Relaxed structures from a DFT study of K on Ga's site in GaSb (F-43m)

They can include metastable forms and reference structures, such as a clean host or a free molecule. Learned potentials proposed many of the starting structures, and made any amorphous part.

A periodic cell (Ga63KSb64, charge -1, net moment 1 μB), relaxed in r2SCAN+rVV10:
128
Lattice="-12.2093 0 12.2093 0 12.2093 12.2093 -12.2093 12.2093 0" pbc="T T T"
Ga -6.114 3.085 3.034
Ga -9.174 6.177 3.026
Ga -3.082 0.164 3.056
Ga -12.217 9.076 3.176
Sb -4.579 4.596 4.571
Sb -7.632 7.663 4.575
Sb -10.678 10.715 4.559
Sb -13.701 13.797 4.581
Ga -9.146 3.084 6.065
Ga -3.053 3.073 6.107
Ga -6.104 6.125 6.097
Ga -0.005 6.065 6.071
Ga -9.185 9.166 6.1
Ga -12.23 12.201 6.094
Ga -6.118 12.198 6.108
Ga -9.166 15.249 6.091
Sb -7.626 4.596 7.62
Sb -10.691 7.616 7.632
Sb -4.58 7.662 7.628
Sb -13.743 10.675 7.629
Sb -7.647 10.674 7.641
Sb -16.79 13.738 7.618
Sb -10.699 13.734 7.623
Sb -13.746 16.807 7.645
Ga -8.99 0.105 8.98
Ga -6.08 3.081 9.143
Ga -15.263 12.211 9.146
Ga -9.168 6.097 9.166
Ga -3.041 6.163 9.168
Ga -12.214 9.148 9.155
Ga -6.104 9.169 9.179
Ga -9.168 12.217 9.157
Ga -12.213 15.265 9.155
Ga -6.101 15.252 9.154
Sb -10.683 4.551 10.682
Sb -13.732 7.621 10.682
Sb -7.637 7.619 10.688
Sb -16.784 10.683 10.676
Sb -10.685 10.68 10.681
Sb -4.56 10.712 10.68
Sb -13.737 13.738 10.682
Sb -7.634 13.736 10.686
Sb -19.813 13.776 10.673
Sb -16.771 16.805 10.675
Sb -10.687 16.791 10.684
Sb -13.697 19.909 10.691
Ga -21.324 9.211 12.114
Ga -18.289 6.086 12.205
Ga -12.211 6.078 12.207
Ga -3.235 9.02 12.227
Ga -9.164 9.146 12.211
Ga -15.259 9.152 12.201
Ga -18.318 12.209 12.194
Ga -12.21 12.206 12.208
Ga -6.106 12.202 12.216
Ga -21.503 15.119 12.241
Ga -15.265 15.261 12.211
Ga -9.16 15.265 12.209
Ga -18.443 18.167 12.196
Ga -12.213 18.327 12.21
K -12.672 23.14 12.4
Sb -23.118 13.517 13.546
Sb -13.734 4.559 13.737
Sb -16.786 7.634 13.734
Sb -10.688 7.618 13.731
Sb -19.859 10.716 13.734
Sb -13.738 10.683 13.735
Sb -7.635 10.677 13.737
Sb -16.796 13.736 13.733
Sb -10.686 13.739 13.736
Sb -4.595 13.808 13.676
Sb -19.95 16.662 13.722
Sb -13.737 16.794 13.733
Sb -7.654 16.819 13.732
Sb -16.944 19.671 13.727
Sb -10.692 19.919 13.679
Sb -14.559 22.193 14.548
Ga -15.247 6.109 15.25
Ga -18.32 9.183 15.239
Ga -21.442 12.313 15.18
Ga -24.337 15.195 15.16
Ga -21.382 18.276 15.249
Ga -12.204 9.153 15.257
Ga -15.262 12.216 15.261
Ga -9.149 12.213 15.259
Ga -18.345 15.238 15.271
Ga -12.211 15.267 15.261
Ga -15.28 18.294 15.281
Ga -18.336 21.333 15.263
Sb -13.733 7.637 16.79
Sb -16.786 10.685 16.787
Sb -10.68 10.685 16.781
Sb -19.861 13.703 16.787
Sb -13.734 13.738 16.79
Sb -7.618 13.747 16.774
Sb -22.909 16.748 16.754
Sb -16.802 16.756 16.794
Sb -10.674 16.816 16.759
Sb -19.862 19.808 16.778
Sb -16.795 22.899 16.782
Sb -13.715 19.713 16.898
Ga -9.177 9.127 18.297
Ga -15.237 9.186 18.328
Ga -12.198 12.211 18.315
Ga -6.103 12.217 18.3
Ga -15.282 15.234 18.331
Ga -18.323 18.296 18.315
Ga -15.263 21.341 18.313
Ga -12.204 18.201 18.401
Sb -10.677 13.785 19.801
Sb -19.849 16.767 19.837
Sb -22.902 19.791 19.809
Sb -16.786 19.821 19.839
Sb -19.789 22.85 19.771
Sb -13.727 10.718 19.867
Sb -16.797 13.7 19.854
Sb -13.738 16.701 19.899
Ga -24.313 21.418 21.332
Ga -15.183 12.321 21.438
Ga -12.245 15.185 21.443
Ga -21.361 18.307 21.359
Ga -15.256 18.297 21.361
Ga -18.303 21.347 21.369
Sb -22.621 22.947 22.64
Sb -16.778 16.776 22.887
Sb -19.812 19.806 22.889
Sb -13.572 13.623 23.061
Ga -15.191 15.244 24.326

A periodic cell (Ga26KSb27, charge -1, net moment 1 μB), relaxed in r2SCAN+rVV10:
54
Lattice="9.157 0 -9.157 0 9.157 -9.157 9.157 9.157 0" pbc="T T T"
Ga 12.014 12.029 -18.28
Ga 15.187 15.198 -18.102
Sb 10.259 10.315 -17.212
Sb 13.599 13.586 -16.801
Sb 16.727 16.762 -16.516
Ga 12.017 9.289 -15.455
Ga 9.196 12.033 -15.454
Ga 12.189 15.213 -15.28
Ga 9.17 6.097 -15.153
Ga 6.074 9.219 -15.154
Ga 15.23 12.197 -15.249
Sb 10.666 13.592 -13.864
Sb 13.643 10.64 -13.829
Sb 10.727 7.678 -13.727
Sb 7.657 10.737 -13.7
Sb 16.772 13.71 -13.723
Sb 13.722 16.749 -13.748
Ga 9.377 15.209 -12.275
Ga 9.168 3.153 -12.172
Ga 6.12 6.112 -12.192
Ga 12.271 6.204 -12.163
Ga 3.16 9.217 -12.234
Ga 9.176 9.17 -12.196
Ga 15.29 9.452 -12.185
Ga 12.223 12.198 -12.243
Ga 6.154 12.288 -12.16
Sb 10.747 4.636 -10.667
Sb 7.647 7.645 -10.667
Sb 4.616 10.737 -10.654
Sb 10.707 10.701 -10.661
Sb 13.746 13.711 -10.697
Sb 10.948 16.777 -10.723
Sb 13.805 7.702 -10.629
Sb 7.689 13.774 -10.626
Sb 16.927 10.86 -10.541
Ga 6.139 3.153 -9.144
Ga 3.16 6.098 -9.14
Ga 9.178 6.117 -9.136
Ga 6.119 9.17 -9.135
Ga 12.25 9.201 -9.114
Ga 9.204 12.23 -9.112
Sb 7.649 4.634 -7.567
Sb 4.59 7.678 -7.584
Sb 10.701 7.663 -7.614
Sb 7.656 10.701 -7.606
Sb 13.777 10.749 -7.6
Sb 10.714 13.795 -7.598
Ga 3.086 3.112 -6.066
Ga 9.206 9.202 -6.062
Ga 6.155 6.203 -6.041
Sb 4.622 4.65 -4.536
Sb 7.689 7.703 -4.509
Sb 10.715 10.748 -4.529
K 7.962 7.872 -1.188

A periodic cell (Ga26KSb27), relaxed in HSE06:
54
Lattice="9.157 0 -9.157 0 9.157 -9.157 9.157 9.157 0" pbc="T T T"
Sb 10.429 10.456 -17.063
Sb 13.689 13.66 -16.829
Sb 16.325 16.828 -16.339
Ga 12.103 9.327 -15.355
Ga 9.04 6.206 -15.166
Ga 15.236 12.222 -15.24
Sb 10.635 13.554 -13.88
Sb 10.68 7.72 -13.749
Sb 13.736 10.648 -13.748
Sb 7.607 10.778 -13.65
Sb 16.815 13.671 -13.696
Sb 13.588 16.592 -13.596
Ga 12.186 6.199 -12.19
Ga 9.143 9.184 -12.19
Ga 12.231 12.206 -12.244
Ga 9.078 3.001 -12.08
Ga 6.166 6.009 -12.142
Ga 15.342 9.323 -12.113
Sb 11.464 16.436 -11.478
Sb 10.693 4.59 -10.701
Sb 7.638 7.636 -10.673
Sb 13.744 7.716 -10.683
Sb 10.675 10.736 -10.681
Sb 4.688 10.863 -10.605
Sb 13.861 13.556 -10.646
Sb 7.703 13.943 -10.629
Sb 17.047 10.467 -10.451
K 9.304 16.848 -9.344
Ga 3.279 6.092 -9.234
Ga 9.156 6.075 -9.162
Ga 6.137 9.179 -9.152
Ga 9.169 12.281 -9.163
Ga 6.259 2.893 -9.145
Ga 12.066 2.988 -9.089
Ga 15.165 6.189 -9.056
Ga 12.184 9.182 -9.148
Sb 10.62 13.964 -7.709
Sb 7.614 4.581 -7.624
Sb 10.666 7.634 -7.642
Sb 4.576 7.723 -7.616
Sb 7.644 10.752 -7.636
Sb 13.633 10.79 -7.619
Ga 9.134 2.889 -6.274
Ga 2.996 3.28 -6.166
Ga 12.142 6.004 -6.177
Ga 6.121 6.169 -6.118
Ga 9.162 9.178 -6.127
Ga 5.819 0.248 -5.837
Sb 10.607 10.871 -4.683
Sb 4.567 4.698 -4.571
Sb 7.62 7.719 -4.573
Ga 9.229 6.078 -3.282
Ga 3.09 0.475 -3.087
Ga 6.161 3.266 -3.007

A periodic cell (Ga26KSb27, charge -1, net moment 1 μB), relaxed in HSE06:
54
Lattice="9.157 0 -9.157 0 9.157 -9.157 9.157 9.157 0" pbc="T T T"
Sb 10.421 10.5 -17.015
Sb 13.6 13.598 -16.825
Sb 15.975 16.132 -15.96
Ga 12.121 9.32 -15.363
Ga 9.25 12.185 -15.372
Ga 15.232 12.226 -15.236
Ga 9.15 6.006 -15.081
Sb 10.693 7.696 -13.76
Sb 10.666 13.721 -13.768
Sb 13.806 16.777 -13.795
Sb 13.724 10.66 -13.735
Sb 7.693 10.81 -13.71
Sb 16.824 13.58 -13.59
Ga 6.13 6.073 -12.189
Ga 12.2 6.168 -12.195
Ga 9.155 9.183 -12.212
Ga 12.232 12.239 -12.231
Ga 15.353 9.33 -12.121
Ga 9.146 2.908 -12.041
Sb 10.977 16.901 -10.946
Sb 10.69 4.59 -10.689
Sb 7.638 7.652 -10.685
Sb 13.761 7.699 -10.689
Sb 10.689 10.729 -10.688
Sb 4.64 10.794 -10.683
Sb 13.785 13.703 -10.663
Sb 7.703 13.879 -10.669
Sb 17.01 10.483 -10.409
Ga 3.129 6.197 -9.259
Ga 6.229 3.021 -9.227
Ga 9.164 6.111 -9.153
Ga 6.123 9.201 -9.168
Ga 9.168 12.261 -9.156
Ga 12.057 2.924 -9.142
Ga 15.101 6.028 -9.144
Ga 12.215 9.188 -9.149
K 8.882 16.953 -8.822
Sb 13.717 10.806 -7.68
Sb 10.687 13.871 -7.689
Sb 7.631 4.608 -7.618
Sb 4.569 7.719 -7.633
Sb 10.69 7.656 -7.63
Sb 7.641 10.739 -7.628
Ga 6.13 0.24 -6.116
Ga 3.057 3.195 -6.136
Ga 12.198 6.08 -6.119
Ga 6.14 6.212 -6.121
Ga 9.182 9.203 -6.105
Sb 4.602 4.692 -4.587
Sb 10.703 10.787 -4.619
Sb 7.645 7.723 -4.55
Ga 3.237 0.19 -3.215
Ga 9.276 6.215 -3.099
Ga 6.156 3.199 -3.04

A periodic cell (Ga26KSb27, charge -2), relaxed in HSE06 with forces of up to 0.11 eV/Å left:
54
Lattice="9.157 0 -9.157 0 9.157 -9.157 9.157 9.157 0" pbc="T T T"
K 17.503 17.299 -18.024
Sb 10.4 10.488 -17.026
Sb 13.574 13.578 -16.813
Sb 15.914 15.906 -15.908
Ga 12.119 9.333 -15.365
Ga 9.249 12.179 -15.366
Ga 15.25 12.23 -15.227
Ga 12.229 15.258 -15.24
Sb 10.701 7.692 -13.78
Sb 7.653 10.758 -13.771
Sb 10.659 13.742 -13.768
Sb 13.727 10.67 -13.734
Sb 16.86 13.675 -13.672
Sb 13.708 16.881 -13.716
Ga 15.283 15.287 -12.259
Ga 12.231 6.188 -12.208
Ga 9.155 9.194 -12.239
Ga 12.236 12.258 -12.233
Ga 9.309 15.371 -12.184
Ga 9.177 3.038 -12.136
Ga 15.368 9.348 -12.12
Sb 10.717 4.635 -10.679
Sb 7.635 7.669 -10.698
Sb 13.799 7.694 -10.674
Sb 10.7 10.719 -10.699
Sb 4.593 10.754 -10.687
Sb 7.69 13.821 -10.705
Sb 13.785 13.778 -10.705
Sb 10.746 16.961 -10.651
Sb 16.979 10.703 -10.516
Ga 3.117 6.207 -9.267
Ga 6.19 3.119 -9.235
Ga 9.172 6.15 -9.15
Ga 6.118 9.208 -9.162
Ga 9.181 12.257 -9.157
Ga 5.956 15.105 -9.157
Ga 12.041 2.912 -9.141
Ga 12.243 9.202 -9.146
Sb 13.78 10.791 -7.676
Sb 10.756 13.827 -7.707
Sb 7.646 4.641 -7.605
Sb 4.567 7.719 -7.625
Sb 10.715 7.671 -7.613
Sb 7.652 10.732 -7.619
Ga 6.093 0.074 -6.122
Ga 3.09 3.144 -6.129
Ga 0.052 6.062 -6.08
Ga 6.156 6.239 -6.099
Ga 9.198 9.216 -6.08
Sb 4.62 4.679 -4.591
Sb 10.731 10.77 -4.576
Sb 7.677 7.724 -4.509
Ga 6.137 3.126 -3.06
Ga 3.071 0.056 -3.049

A periodic cell (Ga26KSb27), relaxed in DD-RSH-CAM:
54
Lattice="9.157 0 -9.157 0 9.157 -9.157 9.157 9.157 0" pbc="T T T"
Sb 10.403 10.419 -17.094
Sb 13.687 13.655 -16.836
Sb 16.324 16.851 -16.34
Ga 12.092 9.342 -15.366
Ga 9.038 6.215 -15.169
Ga 15.233 12.222 -15.238
Sb 10.627 13.544 -13.889
Sb 10.687 7.725 -13.756
Sb 13.734 10.642 -13.747
Sb 16.822 13.667 -13.695
Sb 7.613 10.785 -13.647
Sb 13.589 16.603 -13.598
Ga 12.187 6.2 -12.192
Ga 9.146 9.183 -12.192
Ga 12.233 12.21 -12.246
Ga 6.164 6.008 -12.144
Ga 15.351 9.337 -12.102
Ga 18.229 12.144 -12.066
Sb 11.462 16.44 -11.476
Sb 10.696 4.585 -10.704
Sb 7.637 7.635 -10.673
Sb 13.751 7.72 -10.689
Sb 10.677 10.738 -10.683
Sb 4.693 10.87 -10.598
Sb 13.869 13.546 -10.638
Sb 7.708 13.955 -10.624
Sb 17.078 10.431 -10.425
K 9.303 16.828 -9.342
Ga 3.282 6.096 -9.234
Ga 9.157 6.071 -9.163
Ga 12.185 9.181 -9.151
Ga 9.169 12.282 -9.163
Ga 6.276 2.875 -9.147
Ga 12.051 2.974 -9.083
Ga 15.169 6.197 -9.053
Ga 6.136 9.177 -9.149
Sb 10.614 13.977 -7.714
Sb 7.612 4.58 -7.622
Sb 10.667 7.633 -7.642
Sb 4.568 7.729 -7.608
Sb 7.644 10.753 -7.634
Sb 13.628 10.798 -7.624
Ga 9.136 2.871 -6.293
Ga 2.989 3.289 -6.171
Ga 12.144 6.003 -6.176
Ga 6.12 6.173 -6.116
Ga 9.16 9.176 -6.125
Ga 5.809 0.266 -5.828
Sb 10.601 10.877 -4.687
Sb 4.568 4.694 -4.571
Sb 7.613 7.725 -4.564
Ga 9.23 6.08 -3.284
Ga 3.095 0.485 -3.091
Ga 6.166 3.274 -3.001

A periodic cell (Ga26KSb27, charge -1, net moment 1 μB), relaxed in DD-RSH-CAM:
54
Lattice="9.157 0 -9.157 0 9.157 -9.157 9.157 9.157 0" pbc="T T T"
Sb 10.399 10.476 -17.034
Sb 13.586 13.588 -16.824
Sb 15.966 16.114 -15.951
Ga 12.118 9.324 -15.369
Ga 9.25 12.178 -15.377
Ga 15.235 12.232 -15.237
Ga 9.151 6.002 -15.073
Sb 10.693 7.7 -13.76
Sb 10.67 13.722 -13.775
Sb 13.806 16.789 -13.796
Sb 13.725 10.664 -13.736
Sb 7.693 10.811 -13.704
Sb 16.824 13.572 -13.577
Ga 6.129 6.08 -12.196
Ga 12.205 6.172 -12.199
Ga 9.153 9.182 -12.209
Ga 12.231 12.242 -12.23
Ga 15.36 9.334 -12.117
Ga 9.15 2.897 -12.03
Sb 10.977 16.917 -10.944
Sb 10.692 4.597 -10.692
Sb 7.638 7.649 -10.685
Sb 13.763 7.704 -10.688
Sb 10.69 10.727 -10.687
Sb 4.65 10.8 -10.683
Sb 13.791 13.704 -10.667
Sb 7.712 13.892 -10.661
Sb 17.028 10.461 -10.386
Ga 3.13 6.201 -9.263
Ga 6.234 3.016 -9.227
Ga 9.162 6.11 -9.152
Ga 6.126 9.2 -9.169
Ga 9.169 12.259 -9.156
Ga 12.045 2.913 -9.147
Ga 15.091 6.022 -9.144
Ga 12.213 9.187 -9.146
K 8.871 16.917 -8.821
Sb 13.713 10.808 -7.682
Sb 10.68 13.883 -7.698
Sb 7.628 4.61 -7.615
Sb 4.571 7.72 -7.633
Sb 10.69 7.654 -7.63
Sb 7.641 10.739 -7.627
Ga 6.136 0.243 -6.124
Ga 3.052 3.206 -6.145
Ga 12.204 6.087 -6.118
Ga 6.136 6.212 -6.116
Ga 9.183 9.202 -6.107
Sb 4.601 4.686 -4.586
Sb 10.701 10.794 -4.628
Sb 7.646 7.724 -4.55
Ga 3.241 0.206 -3.22
Ga 9.281 6.219 -3.099
Ga 6.165 3.21 -3.035

A periodic cell (Ga26KSb27, charge -2), relaxed in DD-RSH-CAM:
54
Lattice="9.157 0 -9.157 0 9.157 -9.157 9.157 9.157 0" pbc="T T T"
K 17.481 17.274 -18.01
Sb 10.373 10.468 -17.041
Sb 13.56 13.562 -16.811
Sb 15.894 15.884 -15.893
Ga 12.115 9.337 -15.373
Ga 9.249 12.178 -15.37
Ga 15.252 12.233 -15.228
Ga 12.236 15.263 -15.243
Sb 10.7 7.698 -13.781
Sb 7.657 10.757 -13.77
Sb 10.666 13.746 -13.772
Sb 13.727 10.671 -13.735
Sb 16.864 13.669 -13.665
Sb 13.704 16.888 -13.714
Ga 15.287 15.293 -12.269
Ga 12.237 6.197 -12.208
Ga 9.153 9.192 -12.235
Ga 12.235 12.258 -12.232
Ga 9.314 15.375 -12.184
Ga 9.185 3.031 -12.129
Ga 15.375 9.354 -12.117
Sb 10.723 4.641 -10.681
Sb 7.633 7.667 -10.695
Sb 13.806 7.701 -10.67
Sb 10.699 10.717 -10.698
Sb 4.604 10.765 -10.689
Sb 7.696 13.829 -10.7
Sb 13.789 13.783 -10.716
Sb 10.742 16.973 -10.643
Sb 16.994 10.692 -10.497
Ga 3.122 6.209 -9.268
Ga 6.192 3.122 -9.236
Ga 9.173 6.151 -9.151
Ga 6.118 9.21 -9.163
Ga 9.18 12.254 -9.157
Ga 5.944 15.094 -9.157
Ga 12.028 2.898 -9.146
Ga 12.239 9.2 -9.145
Sb 13.781 10.789 -7.683
Sb 10.754 13.832 -7.714
Sb 7.646 4.646 -7.604
Sb 4.573 7.718 -7.622
Sb 10.713 7.671 -7.612
Sb 7.652 10.731 -7.62
Ga 6.098 0.075 -6.129
Ga 3.092 3.148 -6.137
Ga 0.052 6.062 -6.079
Ga 6.154 6.236 -6.091
Ga 9.199 9.217 -6.081
Sb 4.615 4.676 -4.587
Sb 10.735 10.776 -4.584
Sb 7.679 7.726 -4.51
Ga 6.147 3.135 -3.062
Ga 3.071 0.069 -3.045

A periodic cell (Ga26KSb27, charge -1, net moment 1 μB), relaxed in HSE06:
54
Lattice="9.157 0 -9.157 0 9.157 -9.157 9.157 9.157 0" pbc="T T T"
Sb 10.468 10.495 -17.045
Sb 13.682 13.709 -16.805
Sb 16.495 16.879 -16.509
Ga 12.122 9.315 -15.344
Ga 9.042 6.202 -15.201
Ga 15.24 12.242 -15.246
Sb 10.647 13.586 -13.886
Sb 10.664 7.72 -13.754
Sb 13.739 10.671 -13.742
Sb 7.608 10.782 -13.693
Sb 16.786 13.724 -13.693
Sb 13.66 16.781 -13.679
Ga 6.107 6.092 -12.191
Ga 12.181 6.205 -12.198
Ga 9.13 9.204 -12.204
Ga 12.23 12.227 -12.234
Ga 9.078 3.039 -12.113
Ga 15.336 9.307 -12.12
Sb 11.497 16.132 -11.507
Sb 10.686 4.614 -10.694
Sb 7.624 7.654 -10.685
Sb 13.737 7.711 -10.673
Sb 10.671 10.736 -10.685
Sb 13.873 13.596 -10.655
Sb 4.603 10.8 -10.641
Sb 7.638 13.87 -10.627
Sb 17.032 10.518 -10.485
K 9.437 16.966 -9.489
Ga 6.247 2.927 -9.164
Ga 3.22 6.023 -9.171
Ga 9.151 6.114 -9.16
Ga 6.104 9.188 -9.169
Ga 9.148 12.259 -9.157
Ga 12.094 3.022 -9.09
Ga 15.191 6.189 -9.056
Ga 12.19 9.202 -9.14
Sb 10.607 13.884 -7.653
Sb 7.621 4.598 -7.626
Sb 4.563 7.698 -7.63
Sb 10.675 7.651 -7.631
Sb 7.624 10.726 -7.63
Sb 13.669 10.79 -7.619
Ga 9.16 2.918 -6.265
Ga 2.995 3.204 -6.12
Ga 12.184 6.08 -6.124
Ga 6.111 6.165 -6.112
Ga 9.164 9.185 -6.107
Ga 5.923 0.183 -5.943
Sb 4.557 4.679 -4.572
Sb 7.63 7.694 -4.561
Sb 10.627 10.806 -4.609
Ga 9.168 6.009 -3.232
Ga 3.029 0.238 -3.041
Ga 6.108 3.195 -3.019

A periodic cell (Ga26KSb27, charge -1, net moment 1 μB), relaxed in DD-RSH-CAM:
54
Lattice="9.157 0 -9.157 0 9.157 -9.157 9.157 9.157 0" pbc="T T T"
Sb 10.443 10.461 -17.085
Sb 13.68 13.703 -16.804
Sb 16.494 16.917 -16.527
Ga 12.111 9.334 -15.354
Ga 9.033 6.219 -15.215
Ga 15.24 12.242 -15.241
Sb 10.647 13.572 -13.894
Sb 10.668 7.724 -13.764
Sb 13.746 10.664 -13.735
Sb 7.612 10.794 -13.686
Sb 16.801 13.722 -13.696
Sb 13.665 16.789 -13.675
Ga 6.11 6.087 -12.196
Ga 12.177 6.212 -12.198
Ga 9.131 9.202 -12.207
Ga 12.236 12.232 -12.233
Ga 15.353 9.324 -12.102
Ga 18.221 12.178 -12.094
Sb 11.505 16.114 -11.52
Sb 10.686 4.61 -10.699
Sb 7.624 7.654 -10.684
Sb 13.743 7.72 -10.681
Sb 10.673 10.739 -10.687
Sb 4.601 10.808 -10.632
Sb 13.885 13.588 -10.647
Sb 7.634 13.883 -10.616
Sb 17.072 10.476 -10.437
K 9.443 16.917 -9.493
Ga 6.269 2.913 -9.166
Ga 3.223 6.022 -9.17
Ga 9.152 6.11 -9.162
Ga 6.101 9.187 -9.168
Ga 9.145 12.259 -9.158
Ga 12.08 3.016 -9.086
Ga 15.184 6.201 -9.051
Ga 12.188 9.201 -9.145
Sb 10.602 13.892 -7.653
Sb 7.622 4.597 -7.622
Sb 10.676 7.649 -7.629
Sb 4.551 7.704 -7.626
Sb 7.625 10.727 -7.627
Sb 13.664 10.8 -7.631
Ga 9.164 2.897 -6.284
Ga 2.992 3.21 -6.122
Ga 12.186 6.08 -6.118
Ga 6.109 6.172 -6.115
Ga 9.161 9.182 -6.106
Ga 5.916 0.206 -5.937
Sb 4.556 4.686 -4.571
Sb 7.621 7.7 -4.554
Sb 10.621 10.811 -4.61
Ga 9.163 6.002 -3.24
Ga 3.021 0.243 -3.033
Ga 6.105 3.206 -3.012

A periodic cell (Ga26KSb27, charge -1, net moment 1 μB), relaxed in r2SCAN+rVV10:
54
Lattice="9.157 0 -9.157 0 9.157 -9.157 9.157 9.157 0" pbc="T T T"
Sb 10.447 10.469 -17.073
Sb 13.688 13.702 -16.816
Sb 16.495 16.905 -16.509
Ga 12.114 9.332 -15.355
Ga 9.041 6.217 -15.207
Ga 15.239 12.239 -15.241
Sb 10.644 13.576 -13.889
Sb 10.672 7.729 -13.762
Sb 13.741 10.658 -13.742
Sb 7.612 10.786 -13.699
Sb 16.801 13.72 -13.701
Sb 13.658 16.782 -13.676
Ga 12.178 6.214 -12.191
Ga 9.132 9.206 -12.206
Ga 12.239 12.225 -12.238
Ga 15.269 15.239 -12.198
Ga 9.07 3.034 -12.103
Ga 15.347 9.324 -12.106
Sb 11.497 16.135 -11.508
Sb 10.685 4.607 -10.695
Sb 7.62 7.654 -10.688
Sb 13.746 7.72 -10.676
Sb 10.672 10.743 -10.685
Sb 4.598 10.807 -10.637
Sb 13.875 13.592 -10.646
Sb 7.628 13.869 -10.629
Sb 17.06 10.498 -10.463
K 9.421 16.933 -9.491
Ga 6.263 2.919 -9.17
Ga 3.213 6.028 -9.171
Ga 9.15 6.111 -9.163
Ga 6.097 9.186 -9.166
Ga 9.142 12.261 -9.153
Ga 12.084 3.015 -9.084
Ga 15.198 6.201 -9.052
Ga 12.19 9.205 -9.142
Sb 7.624 4.591 -7.625
Sb 10.677 7.647 -7.631
Sb 4.553 7.699 -7.622
Sb 7.623 10.722 -7.625
Sb 13.673 10.799 -7.629
Sb 10.606 13.885 -7.645
Ga 9.169 2.905 -6.278
Ga 2.996 3.206 -6.117
Ga 12.191 6.07 -6.128
Ga 6.12 6.173 -6.114
Ga 9.165 9.181 -6.098
Ga 5.912 0.193 -5.938
Sb 4.555 4.693 -4.572
Sb 10.62 10.815 -4.603
Sb 7.625 7.697 -4.544
Ga 9.17 6.006 -3.229
Ga 3.026 0.245 -3.041
Ga 6.103 3.196 -3.024
